Crystal & Symmetry & System & Method & Remark & Theoretical energy gap [eV] & experiment \\
\hline
NaGaI3Br & P21/c & - & G0W0 with spin-orbit coupling & - & 4.67 & - \\
MgS2 & Pa-3 & - & HSE06 & - & 3.53 & - \\
Ag3TeI & Pmmn & - & HSE06 & - & 0.78 & - \\
Mo2BTeSe4 & P3m1 & - & HSE06 & - & 1.19 & - \\
LiTa2S4 & P-3m1 & - & r²SCAN & - & 0.00 & - \\
thallium antimony ditelluride & R-3m & - & HSE06 & - & 0.32 & - \\
Ba8CdTe3O18 & P2_1/c & - & r²SCAN & - & 2.65 & - \\
MgAlSi & Pnma & - & PBEsol & - & 0.00 & - \\
TlRhTe2 & P-3m1 & - & r2SCAN+rVV10 & - & 0.00 & - \\
InGa3AsP3 & Cm & - & HSE06 & - & 1.55 & - \\
RhTeI & C2/m & - & r2SCAN+rVV10 & - & 0.65 & - \\
Lu3Ir3H & Pmmm & - & r2SCAN+rVV10 & - & 0.00 & - \\
WSi2As2P2 & R3m & - & r2SCAN+rVV10 & - & 0.47 & - \\
CaPd3C & Pm-3m & - & r²SCAN & - & 0.00 & - \\
Li2SrTl3 & P6/mmm & - & r²SCAN & - & 0.00 & - \\
bromine(III) fluoride & P2_12_12_1 & - & r2SCAN+rVV10 & - & 3.04 & - \\
SrTiTeO6 & P312 & - & HSE06 & - & 4.30 & - \\
cobalt phosphosulphide & Pmn2_1 & - & HSE06 & - & 1.17 & CoPS (pyrite-type derivative, tetragonal): band gap 0.4 eV (298 K) \\
Sr2Au3Hg & P-6m2 & - & r²SCAN & - & 0.00 & - \\
antiperovskite Na3OCl & - & start: r²SCAN & GW (G0W0@r2SCAN) & - & 4.86 & - \\
CsBiO2 & C2/c & - & HSE06 & - & 3.32 & - \\
Nd3CuSnS7 & P6_3 & - & DD-r2SCANH & 4f levels left out & 2.95 & - \\
BaGe5 & P6/mmm & - & PBEsol & - & 0.00 & - \\
Pb5I2F8 & R3m & - & r2SCAN+rVV10 & - & 3.18 & - \\
NaTaO3 & R3c & - & DD-r2SCANH with spin-orbit coupling & - & 5.09 & NaTaO3 (phase not stated): band gap 4.0 eV (powder, NiO-loaded photocatalyst) \\
caesium cyanate & P4mm & - & HSE06 & - & 5.55 & - \\
Rb3AuPb4H2 & Cm & - & HSE06 & - & 0.57 & - \\
MgCuAl & F-43m & - & PBEsol & - & 0.00 & - \\
lead hafnium oxide & R3m & - & r²SCAN & - & 3.54 & PbHfO3 (perovskite, Pbam): band gap 3.4 eV (optical measurement) \\
MoSb2O6 & Fmm2 & - & HSE06 & - & 3.00 & - \\
beta-sodium aluminum dioxide & - & - & HSE06 & - & 5.68 & - \\
LaCuOS & P4/nmm & - & r²SCAN & - & 1.93 & band gap 3.1 eV \\